Calculated properties

## L12 Pb$_{3}$Na
vdW-DF-cx results
remark: without LO-TO splitting
top optical phonon: 142 cm⁻¹

## ZrPbO$_{2}$I$_{2}$ (space group P4mm)
PBE+D3(BJ) results
remark: without LO-TO splitting
top optical phonon: 476 cm⁻¹

## Mn2FeCo (space group Pmmm)
LDA results
remark: without LO-TO splitting
top optical phonon: 339 cm⁻¹

## TaYO$_{4}$ (space group P$\bar{4}$m2)
PBE results
remark: without LO-TO splitting
top optical phonon: 641 cm⁻¹
experimental value: TaYO4 (M fergusonite (monoclinic)): highest zone-centre phonon = 825 cm⁻¹ (Raman-active modes only, Raman spectroscopy)

## MoWS$_{2}$Se$_{2}$, atomically thin sheet, uniaxial strain of +3.2% parallel to the shortest primitive vector, no Poisson relaxation
PET-MAD-S 1.6+D3(BJ) (machine-learned potential) results
remark: without LO-TO splitting
top optical phonon: 393 cm⁻¹

## rock-salt CsCl, +1% [110] uniaxial strain
PBEsol results
remark: without LO-TO splitting
top optical phonon: 98 cm⁻¹
experimental value: CsCl (Pm-3m): highest zone-centre phonon = 101 cm⁻¹ (film, far-infrared transmission)

## BiPt (space group P6$_{3}$/mmc), fixed PtSb cell
PET-OMAD-S (machine-learned potential) results
remark: without LO-TO splitting
top optical phonon: 182 cm⁻¹

## Ti$_{2}$SrBaO$_{6}$ (space group P4mm)
PET-OMAD-S (machine-learned potential) results
remark: without LO-TO splitting
top optical phonon: 743 cm⁻¹

## In$_{3}$GaAs$_{2}$Bi$_{2}$ (space group R3m)
LDA results
remark: without LO-TO splitting
top optical phonon: 215 cm⁻¹

## ScLuSi$_{2}$O$_{7}$ (space group C2)
MACE-MPA-0 (machine-learned potential) results
remark: without LO-TO splitting
top optical phonon: 1064 cm⁻¹

## cubic CdSe (space group F$\bar{4}$3m)
PET-OMat-S+D3(BJ) (machine-learned potential) results
remark: without LO-TO splitting
top optical phonon: 167 cm⁻¹
experimental value: zone-centre TO phonon = 169 cm⁻¹ (zincblende, 300 K)

## β-InSe (space group P63/mmc), at 2 GPa
MACE-MPA-0+D3(BJ) (machine-learned potential) results
remark: without LO-TO splitting
top optical phonon: 232 cm⁻¹
experimental value: InSe (P63/mmc) at ambient pressure: highest zone-centre phonon = 227 cm⁻¹ (micro-Raman at room temperature)

## Al$_{5}$CuSe$_{8}$ (space group F$\bar{4}$3m)
SevenNet-l3i5 (machine-learned potential) results
remark: without LO-TO splitting
top optical phonon: 364 cm⁻¹

## cuprite-type Ag$_{2}$O
PET-MAD-S 1.6 (machine-learned potential) results
remark: without LO-TO splitting
top optical phonon: 542 cm⁻¹
experimental value: highest zone-centre phonon = 540 cm⁻¹ (powder, 300 K, far-infrared absorption)

## Sn$_{2}$NiAu (space group P$\bar{3}$1m)
PBE results
remark: without LO-TO splitting
top optical phonon: 225 cm⁻¹

## cubic SrTiO3 (space group Pm-3m)
LDA results
remark: without LO-TO splitting
top optical phonon: 556 cm⁻¹
experimental value: highest zone-centre phonon = 544 cm⁻¹ (cubic perovskite, single crystal, 300 K, infrared ellipsometry)

## MoTe$_{2}$, atomically thin sheet
MACE-MPA-0 (machine-learned potential) results
remark: without LO-TO splitting
top optical phonon: 269 cm⁻¹

## NbMo (space group Cmmm), +3% biaxial strain in the (100) plane, other dimensions held
PBEsol results
remark: without LO-TO splitting
top optical phonon: 215 cm⁻¹

## ZnCdTe$_{2}$ (space group P$\bar{4}$m2), biaxial ε$_{∥}$ = -1.2%, (110) plane
r2SCAN results
remark: without LO-TO splitting
top optical phonon: 169 cm⁻¹

## WSe$_{2}$ (space group R3m), fixed WS$_{2}$ cell
rVV10 results
remark: without LO-TO splitting
top optical phonon: 305 cm⁻¹
experimental value: unstrained WSe2 (P63/mmc): highest zone-centre phonon = 310 cm⁻¹ (resonant Raman scattering)

## wurtzite InSb (space group P6$_{3}$mc)
MACE-MPA-0+D3(BJ) (machine-learned potential) results
remark: without LO-TO splitting
top optical phonon: 182 cm⁻¹
experimental value: InSb (F-43m): highest zone-centre phonon = 184.8 cm⁻¹

## Al$_{2}$CuAg (space group P2/m)
PET-OMAD-S (machine-learned potential) results
remark: without LO-TO splitting
top optical phonon: 364 cm⁻¹

## Ga$_{3}$InAs$_{2}$Sb$_{2}$ (space group Cmm2), +2% equibiaxial strain in (001), other strain components zero
PBE results
remark: without LO-TO splitting
top optical phonon: 209 cm⁻¹

## ZnCdSrAs$_{2}$ (space group P3m1), biaxial ε$_{∥}$ = +1%, (0001) plane
SevenNet-l3i5 (machine-learned potential) results
remark: without LO-TO splitting
top optical phonon: 163 cm⁻¹

## Sc3LaB (space group Pm-3m), on the lattice of Sc3LaN
LDA results
remark: without LO-TO splitting
top optical phonon: 543 cm⁻¹

## Ru$_{2}$P (space group Fm$\bar{3}$m)
r2SCAN results
remark: without LO-TO splitting
top optical phonon: 358 cm⁻¹

## NbVRb$_{2}$O$_{6}$ (space group Fm$\bar{3}$m)
PET-OMAD-S (machine-learned potential) results
remark: without LO-TO splitting
top optical phonon: 789 cm⁻¹

## InYSc$_{4}$N$_{6}$ (space group C2/m)
PET-MAD-S 1.6 (machine-learned potential) results
remark: without LO-TO splitting
top optical phonon: 617 cm⁻¹

## MgSr (space group Pm$\bar{3}$m)
SevenNet-l3i5 (machine-learned potential) results
remark: without LO-TO splitting
top optical phonon: 146 cm⁻¹

## MoWTe$_{4}$, atomically thin sheet, biaxial strain ε$_{∥}$ = -1%
SevenNet-l3i5 (machine-learned potential) results
remark: without LO-TO splitting
top optical phonon: 266 cm⁻¹

## SnSi3C4 (space group P-43m)
PBEsol results
remark: without LO-TO splitting
top optical phonon: 764 cm⁻¹

## delafossite InCuO$_{2}$ (space group R$\bar{3}$m), biaxial ε$_{∥}$ = +2.25%, (11$\bar{2}$0) plane
PBE results
remark: without LO-TO splitting
top optical phonon: 584 cm⁻¹
experimental value: unstrained InCuO2 (3-layer polytype, R-3m): highest zone-centre phonon = 678 cm⁻¹ (powder, Raman)